Computed values

Crystal; Symmetry; System; Theory; Calculated bandgap energy [eV]; measured
ordered In0.75Ga0.25Se0.75S0.25; P3m1, trigonal; +4.5% shear strain between [1-100] and [0001]; HSE06 hybrid DFT; 1.3; -
Zn6VTi; P4/mmm, tetragonal; +1.5% uniaxial strain along [110]; DFT (PBEsol); 0.0; -
rock-salt CsBr; Fm-3m; -3% biaxial strain in the (001) plane; GW (G0W0 from LDA); 6.6; unstrained CsBr (Pm-3m): band gap = 7.3 eV
ordered Ba0.5Ca0.5TiO3; Amm2, orthorhombic; -; HSE06 hybrid DFT; 3.7; -
bixbyite indium oxide; Ia-3, cubic; -; DFT-LDA; 0.7; band gap = 2.89 eV
Hf2PbSrO6; Amm2, orthorhombic; -2.4% uniaxial strain along [010]; HSE06@PBE; 4.6; -
Ti2HfVSi8; C222; -; r2SCAN meta-GGA; 0.0; -
gallium selenide (GaSe); -; ultrathin sheet, +3% uniaxial strain in its plane, at right angles to a shortest lattice vector; PBE+SOC; 1.5; -
lanthanum lutetium oxide (LaLuO3); P3m1, trigonal; +2% biaxial strain in the (0001) plane; r2SCAN meta-GGA; 4.4; unstrained LaLuO3 (perovskite, Pnma): optical gap = 5.6 eV
HfV3Si4; Pm; -; rev-vdW-DF2; 0.0; -
sulfur (S); R-3, rhombohedral; -; GW (G0W0 from PBE); 3.3; S (Fddd): band gap = 2.5 eV
WN; P63/mmc; -; r2SCAN meta-GGA; 0.0; -
ordered AlTe0.25Se0.625S0.125; Pm, monoclinic; on the lattice of Ga8Te2Se5S; HSE06 hybrid DFT; 1.4; -
ordered Hg0.125Zn0.875Se0.125Te0.875; Pm, monoclinic; -1% uniaxial strain along [001]; DFT (PBE); 0.5; -
AlSc2YN4; Cm, monoclinic; -1.5% biaxial strain in the (100) plane; r²SCAN+rVV10; 0.7; -
YNaGe2O6; P4/mmm, tetragonal; at 8 GPa; HSE06@PBE; 3.2; -